Simulation summary

At the PBEsol level, WVO4 (space group I-4m2) shows a density of 8.083 g/cm³, a mean distance to the nearest neighbour of 1.934 Å, a lattice constant a of 3.869 Å, a lattice constant c of 8.202 Å and a mean distance from the W site to its 6 nearest neighbours of 1.967 Å.
According to PBE, MnPtGe (space group P63/mmc, #194) (spins alternating (10-10) planes) has a density of states within about 0.4 eV of the Fermi level of 0.564 states/eV per atom, a largest spin moment on one atom of 3.537 μB and an energy relative to the ferromagnetic start of 13.73 meV per Mn atom.
According to PBEsol, In3NP2 (space group P3m1, #156) has a volume of 21.9 Å³ per atom.
At the HSE06@PBE level, ordered In0.5Al0.5N (space group P3m1, #156) shows a theoretical smallest direct gap of 2.075 eV. As measured, In0.5Al0.5N (alloy, wurtzite, P63mc) has an optical gap of 2.56 eV (film, sputtered on sapphire, degenerate n-type 10^20-10^21 cm-3, Burstein-Moss shifted).
At the r²SCAN level, SrZrO3 (space group P4mm, #99) (remark: doubtful) shows a mean distance from the Sr site to its 4 nearest neighbours of 2.717 Å.
At the GW (G0W0@PBE) level, Mo2SSe2Te (space group P3m1, #156) shows a theoretical smallest direct gap of 1.184 eV.
According to PBE+U, MgNiF4 (space group Cmmm, #65) has a transverse speed of sound in a polycrystal of 3.244 km/s and an elastic Debye temperature of 476.5 K.
At the PBE level, AlN shows an elastic Debye temperature of 924.8 K. As measured, it has a Debye temperature of 970 K (300 K).
At the SCAN level, ScNbSe3 (space group R-3, #148) (on the lattice of ScNbTe3) (remark: doubtful) shows a density of states within about 0.2 eV of the Fermi level of 0.717 states/eV per atom.
At the PBE level, a nanosheet of ordered Sn0.5Ge0.5S2 (+2% uniaxial strain in its plane, at right angles to a shortest lattice vector) shows an ionization potential of 6.54 eV.
At the LDA level, beta-TiBr3 shows a largest spin moment on one atom of 0.152 μB.
According to WC, cubic LaAlO3 has a theoretical smallest direct gap of 3.522 eV. As measured, LaAlO3 (R-3c) has a band gap of 5.6 eV (single crystal, optical measurement).
At the GW (G0W0@PBE) level, cubic BP shows a theoretical band gap of 1.90 eV. Measurements on BP (F-43m) find a band gap of 2.02 eV.
According to PET-OMat-S (machine-learned potential), Sc4Ga3BN8 (space group Pm) has a volume of 12.4 Å³ per atom.
At the r²SCAN level, MgHg4S5 (space group I-4m2) shows an elastic constant C33 of 67.74 GPa, an elastic constant C44 of 23.73 GPa, a Poisson's ratio (Hill average) of 0.377, a longitudinal speed of sound in a polycrystal of 3.506 km/s, a transverse speed of sound in a polycrystal of 1.557 km/s and an elastic Debye temperature of 178.2 K.
At the PBEsol level, Ba3Ag2 (space group R-3, #148) (-2% uniaxial strain along [11-20]) shows a mean transverse strain of 0.541 %.
At the rev-vdW-DF2 level, ordered W0.5Mo0.5Te2 (space group P-6m2, #187) (+4.5% biaxial strain in the (0001) plane) (remark: doubtful) shows an energy relative to the unstrained cell of 44.37 meV/atom.
According to rev-vdW-DF2, ReAsF (space group P-6m2) (remark: doubtful; without LO-TO splitting) has a highest zone-center phonon frequency of 413 cm⁻¹.
According to MACE-MPA-0 (machine-learned potential), Sc3BTl (space group Pm-3m, #221) has a longitudinal speed of sound in a polycrystal of 4.538 km/s, a transverse speed of sound in a polycrystal of 2.727 km/s and an elastic Debye temperature of 329.0 K.
At the PBE+D3(BJ) level, SnCdS2 (space group Cm, #8) shows a theoretical smallest direct gap of 0.896 eV.
At the PBEsol level, CsRbPt3S4 (space group Fmm2) shows a theoretical band gap of 1.44 eV.
At the PBEsol level, ZnSiN2 (space group P3m1, #156) shows a volume of 10.5 Å³ per atom.
According to PBE, Al3P2As (space group Imm2) has an energy relative to the Pmn21 order of -0.985 meV/atom.
According to PBEsol, Cd4Zn2S3Se3 (space group P3m1, #156) (+4.5% shear strain between [11-20] and [0001]) has a mean electron effective mass of 0.09 electron masses.
According to PBE, C54 TiSi2 (space group Fddd, #70) (+1% uniaxial strain along [001]) (remark: doubtful) has an energy relative to the unstrained cell of 1.640 meV/atom.
According to LAK, RuNiCu3 (space group I4mm, #107) (-0.8% biaxial strain in the (110) plane) has a density of states within about 0.2 eV of the Fermi level of 0.916 states/eV per atom.
At the r²SCAN level, ordered W0.6Mo0.4N (space group Cm, #8) (+1% biaxial strain in the (100) plane) shows a density of states within about 0.2 eV of the Fermi level of 0.499 states/eV per atom, an energy relative to the unstrained cell of 3.438 meV/atom and a mean in-plane stress, positive in tension of 5.371 GPa.
According to optB88-vdW, La2NiAlO6 (space group C2/m, #12) (remark: doubtful: the gap is so narrow that the bands may be inverted) has a mean electron effective mass of 1.41 electron masses.
At the PET-OMat-S (machine-learned potential) level, Mg2Co3Ni3C2 (space group P-4m2, #115) shows a bulk modulus of 182 GPa.
At the MACE-MPA-0+D3(BJ) (machine-learned potential) level, HfGeO4 (space group Pmn21, #31) shows a lowest optical phonon at the zone centre (negative if imaginary) of 90.11 cm⁻¹.
According to TPSS, Pb6S5Se (space group C2/m, #12) (at 1 GPa) has a volume of 26.6 Å³ per atom.
At the GW (G0W0@PBE) level, ordered Mg0.5Zn0.5O (space group P4/mmm, #123) (-0.8% uniaxial strain along [110]) shows a theoretical smallest direct gap of 4.051 eV. As measured, Mg0.5Zn0.5O (alloy, P63mc) has a band gap of 4.5 eV (film).